Calculated properties

[r²SCAN+D3(BJ)] NaHSe (space group P2_1/m): volume = 19 Å³/atom
[PBEsol] TiN (space group P6_3/mmc), started as wurtzite: volume = 11 Å³/atom [measured: TiN (Fm-3m): volume = 9.51 Å³/atom (diffraction)]
[rVV10] SiSe2 (space group Ibam), at 4 GPa: volume = 24 Å³/atom [measured: SiSe2 (Ibam) at ambient pressure: volume = 28.28 Å³/atom (diffraction)]
[rMS-RPBEl] BaMg2O3 (space group Immm): volume = 14 Å³/atom